Simulation summary

| crystal | space group | case | theory | result | experiment |
|---|---|---|---|---|---|
| MgAl₂Ge₂O₈ | Cmce | - | r2SCAN | theoretical energy band gap 3.75 eV | - |
| NaSnP | P6₃mc | - | r2SCAN | high-frequency dielectric constant 8.90 | - |
| ordered Zr₀.₅Ti₀.₅Cl₂ | P6̄m2 | - | r2SCAN+D4 | net magnetic moment μ 0.00 Bohr magnetons per atom | - |
| NaLaTiO4 | P4/nmm | - | HSE06 | theoretical energy band gap 4.25 eV | - |
| LaMgZn | P6̄2m | - | r2SCAN | volume per atom 25.2 Å³ per atom | - |
| NbNS | Pmmn | - | r2SCAN+D4 | conduction-band effective mass 0.46 m₀ | - |
| NaTlS | R3̄m | - | r2SCAN | formation enthalpy -0.84 eV atom⁻¹ | - |
| Nb5B8F2 | P-3m1 | - | r2SCAN | net magnetic moment μ 0.00 Bohr magnetons per atom | - |
| TiNbCCl₂ | P3m1 | wavelength: 633, thickness: 10 | PBEsol | chroma 6; solar absorptivity of a planar surface 55 %; light transmittance τ_v for a 10-nm-thick layer 52 %; spectral width of the hyperbolic region 1.13 eV | - |
| MgPtGe | Pnma | - | r2SCAN | spectral width of the hyperbolic region 0.00 eV; chroma 17; L* 86; red–green coordinate a* -4; color coordinate b* 17; minimum plasma energy over polarizations 4.23 eV | - |
| TlCrO3 | Pnma | - | r2SCAN+U | conduction-band effective mass 0.37 m₀ | - |
| Na₂₄BeTe₇F₁₂ | Amm2 | - | r2SCAN | formation enthalpy -2.13 eV atom⁻¹ | - |
| In₂Ga₄O₉ | P3̄c1 | - | r2SCAN | formation enthalpy -1.93 eV atom⁻¹ | - |
| olivine-type Mg₂SnSe₄ | - | - | r2SCAN | formation enthalpy -1.02 eV atom⁻¹ | - |
| Cu2TeSe | P4mm | - | r2SCAN | volume per atom 21.4 Å³ per atom | - |
| AgPbF3 | R3c | - | r2SCAN+rVV10 | volume per atom 15.4 Å³ per atom | - |
| Li₂PtSe₂ | Immm | - | r2SCAN+rVV10 | theoretical minimum direct band gap 1.57 eV | - |
| AgGaAl₆ | R3̄m | - | PBEsol | room-temperature resistivity 6.4 uOhm cm | - |
| orthorhombic CoTe₂ | Pnnm | - | r2SCAN | ρ_calc 7.77 g cm⁻³; cohesive energy per atom 3.26 eV atom⁻¹; DOS at E_F 0.25 per eV per atom | density = 8 g/cm³ (marcasite, from X-ray cell), cohesive energy = 3.1 eV per atom (marcasite, atomization enthalpy at 298 K, emf cell) |
| NaZnP | P4/nmm | - | HSE06 | volume per atom 18.9 Å³ per atom | - |
| orthorhombic GeS | - | - | r2SCAN+rVV10 | m*_DOS,e 0.77 m₀; effective electron mass m_n* in the direction of lowest mass 0.15 m₀; effective electron mass m_n* in the direction of largest mass 0.95 m₀; splitting between the lowest and next conduction bands at the conduction band minimum 1.24 eV; valence-band DOS effective mass 1.23 m₀; effective hole mass m_h* along the direction of smallest mass 0.63 m₀ | hole mass = 2.44 m_e (orthorhombic layered, along c, 77 K, ARPES) |
| KWB3O8 | P1 | - | r2SCAN | ρ_calc 3.56 g cm⁻³; ΔE vs. competing phases 82 meV atom⁻¹; cohesive energy per atom 6.28 eV atom⁻¹ | - |
| yttrium aluminum garnet (Y₃Al₅O₁₂) | - | - | r2SCAN | r2SCAN-BTE phonon thermal conductivity at 300 K, maximised over all directions 9.58 W/mK; r2SCAN BTE mean free path Λ_50 at 50% thermal conductivity accumulation at 300 K 173.8 nm; κ_L (avg., isotopically pure, 300 K, r2SCAN-BTE) 9.64 W/mK; four-phonon (4ph) share of scattering among the phonons responsible for heat transport at 300 K from the Peierls–Boltzmann equation in r2SCAN 2 % | - |
| L12 NbZn3 | Pm-3m | - | r2SCAN | formation enthalpy -0.20 eV atom⁻¹ | - |